DFT results

According to HSE06 hybrid DFT, ZnBiAsO [R$\bar{3}$m] has a CBM effective mass of 0.19 m_e.
At the HSE06 hybrid DFT level, MnPdLaGe$_{2}$ [I$\bar{4}$m2] (+1% (110) biaxial strain) shows an electronic density of states near the Fermi level (within about 0.2 eV) of 0.245 states/eV per atom, a spin polarization near E$_{F}$ of 11.07 %, a maximum site-projected spin moment of 4.324 μB, an E$_{strain}$ of 2.107 meV atom⁻¹ and an average in-plane normal stress (+ tensile, − compressive) of 1.726 GPa.
According to HSE06 hybrid DFT, AlFeMn [P4/nmm] (remark: doubtful) has a softest optical mode frequency at q = 0 (negative if unstable) of 92.63 1/cm.
According to r²SCAN+rVV10, tellurium disulfide [C2] has a smallest first-neighbour distance of sulfur of 2.074 Å and a first-shell S bond distance (max.) of 2.074 Å.
According to r2SCAN meta-GGA, Sc$_{3}$C$_{2}$ [P$\bar{3}$m1] (at p = 15 GPa) has an electronic density of states near the Fermi level (within about 0.2 eV) of 0.262 states/eV per atom.
At the r²SCAN+rVV10 level, AuMn$_{2}$Ge [P4/mmm] shows a net magnetization of 2.0 μB/atom.
At the HSEsol level, gamma′-GaSe [R-3m] (-4.5% biaxial strain in the (0001) plane, other dimensions held) shows a theoretical band gap of 2.1 eV. In the lab, unstrained GaSe (layered bulk, P-6m2) shows a band gap of 2.1 eV (photoluminescence).
According to DFT (PBEsol), GaW$_{6}$Ti [Amm2] has an intrinsic resistivity at 300 K of 72 μΩ cm.
According to DFT-LDA, In$_{3}$PdCu$_{2}$Y$_{3}$ [P$\bar{6}$2m] has a theoretical band gap of 0.0 eV.
At the BLYP+D3 level, ZnCdMg$_{2}$S$_{4}$ [Cm] shows a theoretical band gap of 2.4 eV.
At the vdW-DF-cx level, Au$_{2}$Sc$_{2}$C [R$\bar{3}$m] shows an electronic density of states near the Fermi level (within about 0.2 eV) of 0.255 states/eV per atom.
At the HSE06 hybrid DFT level, CdIn4P4Se [R3m] shows a formation energy from the elements of -0.4 eV/atom.
At the AM05 level, AlRbPH [P6$_{3}$mc] shows a theoretical band gap of 2.1 eV.
According to DFT-LDA, Cu$_{2}$MgSiS$_{3}$Se [Cm] has a reciprocal of the direction-averaged inverse hole effective mass of 0.516 m_e.
According to QSGW, Ag2ZrF6 [P-31m] has a theoretical direct band gap of 7.326 eV.
At the HSE06 hybrid DFT level, GaV$_{4}$Ge [P4/mmm] shows a softest optical mode frequency at q = 0 (negative if unstable) of 136.5 1/cm.